Computed values

formula  space group  system  functional  remark  result  lab value
TiZr2O6  Immm  -  r²SCAN  -  calculated minimum direct band gap 2.195 eV  -
rhombohedral Al2BiLaO6  R32, rhombohedral  -  GGA-PBE  -  directionally averaged hole effective mass (harmonic mean) 1.870 m_0  -
quartz (silica)  P3_221, trigonal  uniaxially strained by +1% along [0001]  HSE06@PBE  -  calculated minimum direct band gap 7.944 eV  unstrained SiO2 (P42/mnm): optical gap = 8.75 eV (single crystal, 290 K, optical absorption threshold)
A15 GaMo3  -  -  r²SCAN  -  V/N 15.1 A^3/atom  volume = 15.06 Å³/atom (65 K, diffraction)
trigonal ordered WSe1.75Te0.25  P3m1, trigonal  -1.5% equibiaxial strain in (0001)  PBE+D3(BJ)  -  m_e* 0.43 m_0  -
TiP2S6  Fdd2  -  r²SCAN  doubtful: it includes the strain energy of another functional's geometry  E_form -0.72 eV/atom  -
rhombohedral GaAlO3  R32, rhombohedral  -  revPBE  doubtful  directionally averaged hole effective mass (harmonic mean) 1.587 m_0  -
trigonal Al2GaIn3N6  P3m1, trigonal  under biaxial strain of +2.4% in the (11-20) plane, other dimensions fixed  HSE06@PBE  -  calculated minimum direct band gap 1.349 eV  -
tetragonal MoFeBa2Se6  I4/m, tetragonal  P = 1.5 GPa  GGA-PBEsol  doubtful  net magnetization 0.20 μB per atom  -
RuSi2  Fm-3m  on the lattice of CoSi2  LDA  without LO-TO splitting  top zone-centre optical mode 409 cm-1  -
monoclinic AlGaMn4B4  C2/m, monoclinic  -  WC  -  density of electronic states g(E) within roughly 0.2 eV on either side of the Fermi level 0.574 states/eV per atom; spin polarization near the Fermi level 33.01 %; largest on-site spin moment 0.418 μ_B  -
Hf3S4Se2  P-3m1  -  PBE+D3(BJ)  -  m_e* 0.53 m_0  -
A15 V3Pt  Pm-3n  -  r²SCAN  -  calculated electronic band gap 0.00 eV  band gap = 0 eV (A15, a metal, no gap)
Pb2SnTiO6  R3m  -  GGA-PBEsol  -  ρ 8.673 g/cc; mean distance to the closest neighbouring atom 2.070 angstrom; unit-cell parameter a 5.666 angstrom; cell parameter along the c axis 13.99 angstrom; min. NN distance for Pb 2.463 angstrom  -
trigonal AlBN2  P3m1, trigonal  -0.8% equibiaxial strain in (0001)  HSE06@PBE  -  calculated electronic band gap 5.42 eV  -
trigonal Nb2MoN3  P-3m1, trigonal  -  LDA (VWN)  -  density of electronic states g(E) within roughly 0.2 eV on either side of the Fermi level 0.571 states/eV per atom  -
Fe7Co4Ni3  P4/mmm  at 8 GPa  r2SCAN+rVV10  -  net magnetization 2.13 μB per atom  -
orthorhombic In3P2Sb  F222, orthorhombic  -  GGA-PBEsol  -  V/N 28.3 A^3/atom  -
In6BAs7  R3m  -  PET-MAD-S 1.6+D3(BJ) (machine-learned potential)  -  bulk modulus B 60 GPa  -
rhombohedral TaHfC2  R-3m, rhombohedral  -  GGA-PBEsol  -  D(E_F) 0.283 states/eV per atom; average Fermi velocity 8.000 10⁵ m/s  -
hexagonal AlCdZr4C2  P-6m2, hexagonal  -  GGA-PBEsol  -  density of electronic states g(E) within roughly 0.2 eV on either side of the Fermi level 0.591 states/eV per atom  -
monoclinic Ni3PtGeSi3  Pm, monoclinic  -  r²SCAN  doubtful: it includes the strain energy of another functional's geometry  E_form -0.47 eV/atom  -
MnBi2Te4  R-3m  -4.5% uniaxial strain along [11-20]  PET-OMat-S+D3(BJ) (machine-learned potential)  -  strain energy 9.168 meV atom⁻¹; stress along the uniaxial loading direction (positive for tension) -2.119 GPa  -
rhombohedral Zn4CdSSe4  R3m, rhombohedral  -  r²SCAN  doubtful: it includes the strain energy of another functional's geometry  E_form -0.82 eV/atom  -